* PtSi/CdTe(001): r2SCAN with HSE06 band edges (remark: this method failed a lab check: a barrier's change between two contacts on one III–V crystal; this method failed a lab check: a barrier's change between two nitrides or other such compounds on Si or Ge) electron barrier 0.528 eV, hole barrier 0.715 eV
* rhombohedral KYS$_2$(0001)/rhombohedral Al$_2$O$_3$(0001): r2SCAN+rVV10 with HSE06 band edges valence offset (film less substrate) 2.55 eV, conduction offset (film less substrate) -2.39 eV
* cubic AcH$_2$(110) on a tetragonal PbTiO$_3$(100) substrate: r2SCAN+rVV10 shortest distance across 1.95 Å, interface dipole -1.60 eV
* monolayer In2Se3-tet stacked on monolayer phosphorene: r2SCAN+rVV10 with HSE06 band edges (remark: this method failed a lab check: barrier for holes) hole barrier from the lower sheet into the upper 0.113 eV
* W(110) (Pm-3n) on a rhombohedral Al$_2$O$_3$(01-12) substrate: r2SCAN+rVV10 with HSE06 band edges (remark: this method failed a lab check: a barrier's change between two metals on one substrate) electron barrier 3.29 eV, hole barrier 4.91 eV; vs experiment: W on Al2O3: Schottky barrier for electrons 3.9 eV (film, STM hot-electron injection)
* orthorhombic CaSO$_4$(010)/tetragonal Zr$_3$GeO$_8$(001): r2SCAN+rVV10 with HSE06 band edges valence offset (film less substrate) -0.228 eV, conduction offset (film less substrate) 2.27 eV
* orthorhombic perovskite strontium hafnate in Pnma, #62: HSE06 calculated band gap 5.86 eV; vs experiment: SrHfO3 (Pnma): band gap 6.1 eV (film, spectroscopic ellipsometry)
* cubic BeSe(110) on an orthorhombic Al$_4$CO$_4$(110) substrate: r2SCAN+rVV10 work of separation 0.898 J/m², shortest distance across 1.55 Å, interface dipole -0.288 eV